Task: estimate the r2SCAN+rVV10 result for 1T-SnSeS.
Answer: bulk modulus B0 34 GPa

Task: estimate the r2SCAN, against HSE06's band edges result for interstitial Cd in Ba2Si3O8 (P21).
Answer: donor ionization energy 2.60 eV and ionization energy of the deepest defect level, measured from the nearer band edge 2.60 eV

Q: What does DFT (r2SCAN) give for CoSc5 (#12)?
A: The site magnetic moment (max.) is 1.06 Bohr magnetons, the Js is 0.00 T, the abs(P(EF)) is 0.00 % and the magnetic energy difference ΔE = E_other − EFM (lowest-energy other order) is -4 meV per magnetic atom.

Q: What does DFT (r2SCAN) give for Hf6BeN4 (#63)?
A: The surface energy of the most stable facet and termination is 2.33 J/m2.

Q: What does r2SCAN+rVV10 give for HgCs2Te (#225)?
A: The crystallographic density Dx is 5.68 g cm⁻³, the formation energy with respect to competing phases is 12 meV per atom and the cohesive energy of the solid is 2.14 eV atom⁻¹.

Task: estimate the hybrid DFT (HSE06) result for Ca3SiO (Pnma).
Answer: computed energy band gap 0.63 eV
As measured, it has a band gap of 0.87 eV (powder, diffuse reflectance).

Task: estimate the r2SCAN+U+rVV10 result for CuPbF6 (#2).
Answer: average volume per atom 13.1 Å^3/atom

Q: What does DFT (r2SCAN) give for Fe3YBa2O8 (#123)?
A: The bulk modulus B0 is 142 GPa.

Q: What does r2SCAN+rVV10 give for InGeTe (#166)?
A: The formation energy from the elements is -0.25 eV atom⁻¹.

Q: What does band alignment in G0W0 (on r2SCAN's bands) give for the (0 0 1) face of Ruddlesden–Popper Ti2Sr3O7?
A: The ionization energy (G0W0) is 4.96 eV.

Task: estimate the the study of a defect (r2SCAN, against HSE06's band edges, with one trapped carrier's self-interaction removed) result for magnesium replacing aluminum (Mg_{Al}) in aluminum tantalate (#12).
Answer: formation energy of the defect with the Fermi level at mid-gap, under growth conditions that favour it 0.58 eV

Task: estimate the DFT (r2SCAN) result for scheelite-type gadolinium vanadate.
Answer: site magnetic moment (max.) 6.89 Bohr magnetons, Js 0.00 T and magnetic energy difference ΔE = E_other − EFM (lowest-energy other order) -1 meV per magnetic atom